DFT results

PET-OMat-S (machine-learned potential) gives NbTiSi2 in Pmm2 a GH of 60.78 GPa, a Young's modulus (Voigt–Reuss–Hill average) of 159.8 GPa, a Voigt-Reuss-Hill Poisson ratio ν_VRH of 0.315, an aggregate compressional wave velocity VP of 6.519 km/s, a transverse sound velocity vt of the polycrystalline aggregate of 3.391 km/s and an elastic Debye temperature θD of 453.4 K. PET-OMat-S (machine-learned potential) gives BaLu2Zr in P-6m2 a GH of 8.42 GPa, a Young's modulus (Voigt–Reuss–Hill average) of 23.32 GPa, a c11 of 60.75 GPa, a c12 of 32.69 GPa, a c13 of 16.29 GPa and a c33 of 55.64 GPa. PET-OMat-S (machine-learned potential) predicts that NiMnB2P2 in Pm has a GH of 85.61 GPa, a Young's modulus (Voigt–Reuss–Hill average) of 216.5 GPa, a Voigt-Reuss-Hill Poisson ratio ν_VRH of 0.265, an aggregate compressional wave velocity VP of 7.239 km/s, a transverse sound velocity vt of the polycrystalline aggregate of 4.096 km/s and an elastic Debye temperature θD of 615.5 K. PBE predicts that BC8 silicon has a GH of 66.18 GPa, a Young's modulus (Voigt–Reuss–Hill average) of 157.7 GPa, a total energy with respect to the diamond structure of 158.0 meV per atom, a Voigt-Reuss-Hill Poisson ratio ν_VRH of 0.192, a calculated Vickers hardness (empirical relation) of 9.993 GPa and an aggregate compressional wave velocity VP of 8.283 km/s. When Si (Fd-3m) is measured, the shear modulus is 65.97 GPa (298 K), the Young's modulus is 160 GPa (298 K), the Poisson's ratio is 0.279 and the longitudinal speed of sound is 8.43 km/s (approximate). When Si (cubic, Fd-3m) is measured, the Knoop hardness is 1150 kgf/mm² (298 K). SevenNet-l3i5 (machine-learned potential) predicts that Ag3TaTi2 in P4/mmm has a GH of 38.73 GPa, a Young's modulus (Voigt–Reuss–Hill average) of 106.1 GPa, a c11 of 201.9 GPa, a c12 of 91.78 GPa, a c13 of 114.4 GPa and a c33 of 175.4 GPa. Stillinger-Weber (force field) gives Zn7S5Se2 in R3m a GH of 28.23 GPa, a Young's modulus (Voigt–Reuss–Hill average) of 76.10 GPa, a c11 of 123.3 GPa, a c12 of 63.74 GPa, a c13 of 61.94 GPa and a c33 of 128.3 GPa. MACE-MPA-0 (machine-learned potential) predicts that InSc2YN4 in I4/mmm has a GH of 124.2 GPa, a Young's modulus (Voigt–Reuss–Hill average) of 304.3 GPa, a c11 of 341.0 GPa, a c12 of 98.92 GPa, a c13 of 110.0 GPa and a c33 of 340.9 GPa. SevenNet-l3i5 (machine-learned potential) predicts that NaInO in P4/mmm has a GH of 35.40 GPa, a Young's modulus (Voigt–Reuss–Hill average) of 80.61 GPa, a c11 of 86.62 GPa, a c12 of 24.76 GPa, a c13 of -10.19 GPa and a c33 of 154.9 GPa. EAM (force field) gives L12-ordered AuFe3 a GH of 40.82 GPa, a Young's modulus (Voigt–Reuss–Hill average) of 111.0 GPa, a c11 of 156.1 GPa, a c12 of 118.5 GPa, a c44 of 68.07 GPa and a Voigt-Reuss-Hill Poisson ratio ν_VRH of 0.359. MACE-MPA-0+D3(BJ) (machine-learned potential) predicts that MgCdSSe in R3m has a GH of 13.53 GPa, a Young's modulus (Voigt–Reuss–Hill average) of 37.37 GPa, a c11 of 77.91 GPa, a c12 of 44.11 GPa, a c13 of 36.12 GPa and a c33 of 80.84 GPa. LDA gives zinc-blende boron phosphide in F-43m a GH of 168.8 GPa, a Young's modulus (Voigt–Reuss–Hill average) of 383.9 GPa, an energy per atom referenced to the P63/mmc structure of -475.6 meV per atom, a Voigt-Reuss-Hill Poisson ratio ν_VRH of 0.137 and a calculated Vickers hardness (empirical relation) of 25.49 GPa. Experiment gives BP (F-43m) a shear modulus of 157 GPa (polycrystal, derived from nanoindentation modulus and X-ray bulk modulus), a Young's modulus of 362 GPa (polycrystal, nanoindentation), a Poisson's ratio of 0.19 and a Vickers hardness of 28 GPa (polycrystal, load 10 N, Vickers microhardness). PET-OMat-S (machine-learned potential) gives IrTiSi2 in Pmmm a GH of 33.54 GPa, a Young's modulus (Voigt–Reuss–Hill average) of 94.61 GPa, a Voigt-Reuss-Hill Poisson ratio ν_VRH of 0.410, an aggregate compressional wave velocity VP of 4.989 km/s, a transverse sound velocity vt of the polycrystalline aggregate of 1.945 km/s and an elastic Debye temperature θD of 273.2 K. MACE-MPA-0 (machine-learned potential) gives GaNbO4 in Cmmm a GH of 81.52 GPa and a Young's modulus (Voigt–Reuss–Hill average) of 211.5 GPa. rSCAN gives B1 aluminum nitride a GH of 241.0 GPa, a Young's modulus (Voigt–Reuss–Hill average) of 561.7 GPa, a c11 of 474.6 GPa, a c12 of 182.4 GPa and a c44 of 337.1 GPa. When AlN (P63mc) is measured, the shear modulus is 130 GPa (polycrystal, ultrasonic). When AlN (phase not stated) is measured, the Young's modulus is 310 GPa (ceramic, liquid-phase sintered). PET-OMat-S (machine-learned potential) predicts that L12 Co3Nb (at 7.5 GPa) has a GH of 125.0 GPa, a Young's modulus (Voigt–Reuss–Hill average) of 320.3 GPa, a c11 of 348.9 GPa, a c12 of 192.4 GPa, a c44 of 171.0 GPa and a Voigt-Reuss-Hill Poisson ratio ν_VRH of 0.282. PBEsol+D3(BJ) predicts that aluminum antimonide in F-43m has a GH of 29.45 GPa, a Young's modulus (Voigt–Reuss–Hill average) of 75.55 GPa, a c11 of 84.63 GPa, a c12 of 44.69 GPa and a c44 of 38.20 GPa. When it is measured, the shear modulus is 31.9 GPa, the Young's modulus is 83 GPa (polycrystal, 298 K), the C11 is 89.39 GPa (sphalerite, 300 K, ultrasonic wave propagation), the C12 is 43.4 GPa (cubic) and the C44 is 41.5 GPa (single crystal, 298 K, adiabatic). PBEsol predicts that gallium antimonide in F-43m (cell parameters taken from InSb) (remark: doubtful) has a GH of 22.96 GPa, a Young's modulus (Voigt–Reuss–Hill average) of 48.97 GPa, a c11 of 43.47 GPa, a c12 of 6.49 GPa, a c44 of 26.55 GPa and a Voigt-Reuss-Hill Poisson ratio ν_VRH of 0.066. Measurements on unstrained GaSb (cubic, F-43m) find a Young's modulus of 76 GPa (298 K). Measurements on unstrained GaSb (phase not stated) find a shear modulus of 34.2 GPa (isotropic average). Measurements on unstrained GaSb (sphalerite, F-43m) find a Poisson's ratio of 0.3. MACE-MPA-0 (machine-learned potential) gives Ni7Si4 in P-6m2 a GH of 60.67 GPa, a Young's modulus (Voigt–Reuss–Hill average) of 163.6 GPa, a c11 of 298.5 GPa, a c12 of 197.8 GPa, a c13 of 89.24 GPa and a c33 of 287.7 GPa. PET-OMat-S+D3(BJ) (machine-learned potential) predicts that In2Al3As4Sb in R3m has a GH of 29.81 GPa, a Young's modulus (Voigt–Reuss–Hill average) of 76.65 GPa, a Voigt-Reuss-Hill Poisson ratio ν_VRH of 0.285, a calculated Vickers hardness (empirical relation) of 4.502 GPa, an aggregate compressional wave velocity VP of 4.632 km/s and a transverse sound velocity vt of the polycrystalline aggregate of 2.538 km/s. PET-OMat-S+D3(BJ) (machine-learned potential) gives Zr3SnSSe7 in P3m1 a GH of 24.36 GPa, a Young's modulus (Voigt–Reuss–Hill average) of 60.34 GPa, a c11 of 107.7 GPa, a c12 of 25.91 GPa, a c13 of 14.06 GPa and a c33 of 50.11 GPa. SevenNet-l3i5 (machine-learned potential) gives ZnCuSe2 in Pmc2_1 a GH of 13.48 GPa and a Young's modulus (Voigt–Reuss–Hill average) of 37.79 GPa. PET-OMat-S (machine-learned potential) gives Ag2CuSn in P3m1 a GH of 9.56 GPa, a Young's modulus (Voigt–Reuss–Hill average) of 27.50 GPa, a c11 of 83.51 GPa, a c12 of 73.36 GPa, a c13 of 60.67 GPa and a c33 of 121.3 GPa. LDA gives tellurium in P3_121 a GH of 25.14 GPa, a Young's modulus (Voigt–Reuss–Hill average) of 62.33 GPa, a c11 of 59.73 GPa, a c12 of 15.10 GPa, a c13 of 35.80 GPa and a c33 of 89.36 GPa. In experiments on it, the shear modulus is 16 GPa (trigonal), the Young's modulus is 41.3 GPa (298 K, crystallographic direction not reported), the C11 is 32.57 GPa (trigonal, single crystal, 298 K), the C12 is 9 GPa (single crystal, 293 K, ultrasonic), the C13 is 24.9 GPa (trigonal, single crystal, constant electric field) and the C33 is 71.7 GPa (single crystal). MACE-MPA-0 (machine-learned potential) predicts that Zn2HgSeTe2 in I-4m2 (on the lattice of Cd2HgSeTe2) has a GH of 15.56 GPa, a Young's modulus (Voigt–Reuss–Hill average) of 38.33 GPa, a c11 of 48.84 GPa, a c12 of 7.78 GPa, a c13 of 15.55 GPa and a c33 of 39.00 GPa. PET-MAD-S 1.6 (machine-learned potential) gives B4 magnesium oxide a GH of 44.00 GPa, a Young's modulus (Voigt–Reuss–Hill average) of 117.0 GPa, a c11 of 196.3 GPa, a c12 of 100.8 GPa, a c13 of 97.53 GPa and a c33 of 109.9 GPa. As measured, MgO (Fm-3m) has a Young's modulus of 315 GPa (ceramic, 298 K, typical value). As measured, MgO (periclase, Fm-3m) has a shear modulus of 131 GPa (298 K, VRH aggregate from single-crystal moduli). Stillinger-Weber (force field) gives wurtzite cadmium selenide a GH of 31.30 GPa, a Young's modulus (Voigt–Reuss–Hill average) of 78.59 GPa, a c11 of 97.14 GPa, a c12 of 33.87 GPa, a c13 of 29.68 GPa and a c33 of 101.3 GPa. Experiment gives it a shear modulus of 15 GPa (polycrystal, 298 K), a Young's modulus of 42 GPa, a C11 of 74.1 GPa, a C12 of 46.09 GPa (wurtzite, single crystal, 298 K, adiabatic), a C13 of 39.3 GPa (single crystal, 298 K) and a C33 of 83.6 GPa (hexagonal, single crystal, constant electric field). revPBE+D3(BJ) gives zinc-blende ZnSe in F-43m a GH of 26.68 GPa, a Young's modulus (Voigt–Reuss–Hill average) of 70.51 GPa, a c11 of 86.77 GPa, a c12 of 55.29 GPa and a c44 of 38.00 GPa. As measured, ZnSe (F-43m) has a shear modulus of 28.5 GPa (polycrystal), a Young's modulus of 68.9 GPa, a C11 of 89.5 GPa (cubic, single crystal, 300 K, ultrasonic), a C12 of 52.4 GPa (zinc blende) and a C44 of 40 GPa (zincblende, 298 K). PBEsol gives SrCaSbI in Pmmm (remark: doubtful) a GH of 18.62 GPa, a Young's modulus (Voigt–Reuss–Hill average) of 46.54 GPa, a Voigt-Reuss-Hill Poisson ratio ν_VRH of 0.250, an aggregate compressional wave velocity VP of 3.507 km/s, a transverse sound velocity vt of the polycrystalline aggregate of 2.026 km/s and an elastic Debye temperature θD of 205.8 K. PET-OMat-S (machine-learned potential) predicts that WZrFe2O8 in Amm2 (remark: not the ground state) has a GH of 31.24 GPa, a Young's modulus (Voigt–Reuss–Hill average) of 79.68 GPa, a Voigt-Reuss-Hill Poisson ratio ν_VRH of 0.275, an aggregate compressional wave velocity VP of 4.443 km/s, a transverse sound velocity vt of the polycrystalline aggregate of 2.474 km/s and an elastic Debye temperature θD of 340.7 K. PET-OMat-S (machine-learned potential) gives TiWTe8 in P422 a GH of 17.79 GPa, a Young's modulus (Voigt–Reuss–Hill average) of 45.03 GPa, a c11 of 64.09 GPa, a c12 of 13.42 GPa, a c13 of 14.72 GPa and a c33 of 75.90 GPa. SevenNet-0 (machine-learned potential) gives Ni5PdPtMn in Pmmm a GH of 58.48 GPa, a Young's modulus (Voigt–Reuss–Hill average) of 157.7 GPa, a Voigt-Reuss-Hill Poisson ratio ν_VRH of 0.348, an aggregate compressional wave velocity VP of 4.792 km/s, a transverse sound velocity vt of the polycrystalline aggregate of 2.311 km/s and an elastic Debye temperature θD of 334.9 K. PET-OMAD-S (machine-learned potential) predicts that Cd3BeS2Se2 in P3m1 has a GH of 18.09 GPa, a Young's modulus (Voigt–Reuss–Hill average) of 49.24 GPa, a c11 of 76.80 GPa, a c12 of 45.62 GPa, a c13 of 44.66 GPa and a c33 of 118.8 GPa.